ScPS2Se2 (#1) by PBEsol -> transverse wave speed cT in a polycrystalline solid 2.104 km s⁻¹, ΘD (elastic) 242.1 K
Al2Ru (#63) by r2SCAN -> transverse wave speed cT in a polycrystalline solid 4.024 km s⁻¹, ΘD (elastic) 556.1 K [measured: Al2Ru (orthorhombic TiSi2 type, Fddd): Debye temperature 520 K (ceramic, from elastic constants, ultrasonic pulse echo)]
WHf3 (#71) by PBEsol -> transverse wave speed cT in a polycrystalline solid 1.969 km s⁻¹, ΘD (elastic) 242.2 K
Ir8Fe (#139) by PBEsol -> transverse wave speed cT in a polycrystalline solid 3.255 km s⁻¹, ΘD (elastic) 448.6 K
AlIn4P3Sb2 (#119) by r2SCAN -> transverse wave speed cT in a polycrystalline solid 2.533 km s⁻¹, ΘD (elastic) 275.9 K
Tl3Co2Mn (#123) by PBEsol -> transverse wave speed cT in a polycrystalline solid 1.533 km s⁻¹, ΘD (elastic) 201.5 K
SnSi4C5 (#160) by PBEsol -> transverse wave speed cT in a polycrystalline solid 5.961 km s⁻¹, ΘD (elastic) 870.1 K
Cd2Li2KRbTe4 (#21) by HSE06 -> transverse wave speed cT in a polycrystalline solid 1.334 km s⁻¹, ΘD (elastic) 139.6 K
niobium carbide (#194) by PBEsol -> transverse wave speed cT in a polycrystalline solid 4.723 km s⁻¹, ΘD (elastic) 703.4 K [measured: NbC (NaCl type, Fm-3m): Debye temperature 761 K (calorimetric)]
SrRuTeO6 (P-31m) by MACE-MPA-0+D3(BJ) (machine-learned potential) -> transverse wave speed cT in a polycrystalline solid 2.482 km s⁻¹, ΘD (elastic) 336.0 K
RuK2F6 (#164) by PBEsol -> transverse wave speed cT in a polycrystalline solid 1.717 km s⁻¹, ΘD (elastic) 233.8 K
AgPt6Zr (#38) by SevenNet-l3i5 (machine-learned potential) -> transverse wave speed cT in a polycrystalline solid 1.823 km s⁻¹, ΘD (elastic) 240.9 K
InSc2YN4 (#8) by PBEsol -> transverse wave speed cT in a polycrystalline solid 4.460 km s⁻¹, ΘD (elastic) 637.3 K
CoMoNbTi (#44) by PBEsol -> transverse wave speed cT in a polycrystalline solid 2.768 km s⁻¹, ΘD (elastic) 378.9 K
HgCuAgGeSe4 (#39) by PET-OMat-S (machine-learned potential) -> transverse wave speed cT in a polycrystalline solid 1.611 km s⁻¹, ΘD (elastic) 182.3 K
Rb3CsP2Br10 (#25) by r2SCAN -> transverse wave speed cT in a polycrystalline solid 1.360 km s⁻¹, ΘD (elastic) 135.3 K
NiRu3 (#123) by LDA -> transverse wave speed cT in a polycrystalline solid 3.786 km s⁻¹, ΘD (elastic) 541.9 K
LaSi3 (#221) by PBEsol -> transverse wave speed cT in a polycrystalline solid 3.404 km s⁻¹, ΘD (elastic) 419.8 K, C11 147.9 GPa, C12 53.02 GPa, C13 56.21 GPa, C33 140.6 GPa
PbCu2BeSe4 (#40) by MACE-MPA-0 (machine-learned potential) -> transverse wave speed cT in a polycrystalline solid 1.628 km s⁻¹, ΘD (elastic) 191.9 K
Mg2Fe3Ga (R-3m) by PBEsol -> transverse wave speed cT in a polycrystalline solid 3.309 km s⁻¹, ΘD (elastic) 454.2 K
Co3Ga2Al (I4/mmm), I4/mmm order with 67% unlike pairs by SevenNet-0 (machine-learned potential) -> transverse wave speed cT in a polycrystalline solid 2.802 km s⁻¹, ΘD (elastic) 411.3 K
Ni3Al (Cmmm) by BEEF-vdW -> transverse wave speed cT in a polycrystalline solid 2.873 km s⁻¹, ΘD (elastic) 425.3 K [measured: Ni3Al (Pm-3m): Debye temperature 462 K (from elastic constants, from measured elastic constants)]
MoVP2 (#164) by PET-MAD-S 1.6 (machine-learned potential) -> transverse wave speed cT in a polycrystalline solid 4.806 km s⁻¹, ΘD (elastic) 657.6 K
RuMnP (#189) by PBEsol (remark: not the ground state) -> transverse wave speed cT in a polycrystalline solid 3.308 km s⁻¹, ΘD (elastic) 470.4 K
BaSi4O9 (#5) by HISS -> transverse wave speed cT in a polycrystalline solid 3.994 km s⁻¹, ΘD (elastic) 595.1 K
ScY2LaP4 (#74), Imma site ordering, fraction of unlike pairs = 62% by PET-OMat-S (machine-learned potential) -> transverse wave speed cT in a polycrystalline solid 3.387 km s⁻¹, ΘD (elastic) 392.3 K
Mg2Cd2S3Se (R3m) by PBEsol -> transverse wave speed cT in a polycrystalline solid 2.123 km s⁻¹, ΘD (elastic) 245.1 K
Al2CoIr2ReTi2 (#115) by r2SCAN -> transverse wave speed cT in a polycrystalline solid 3.163 km s⁻¹, ΘD (elastic) 436.6 K
VMn3Ag3Se8 (#166) by r2SCAN -> transverse wave speed cT in a polycrystalline solid 1.641 km s⁻¹, ΘD (elastic) 200.1 K
ZnCu2Br2I2 (#1) by r2SCAN -> transverse wave speed cT in a polycrystalline solid 1.531 km s⁻¹, ΘD (elastic) 166.8 K
orthorhombic uranium by PBEsol -> transverse wave speed cT in a polycrystalline solid 2.476 km s⁻¹, ΘD (elastic) 304.7 K [measured: transverse speed of sound 1940 m/s (α), Debye temperature 160 K (α, orthorhombic, calorimetric)]
Fe2PtNiN (P4/mmm), at 10 GPa by r2SCAN -> transverse wave speed cT in a polycrystalline solid 2.783 km s⁻¹, ΘD (elastic) 421.4 K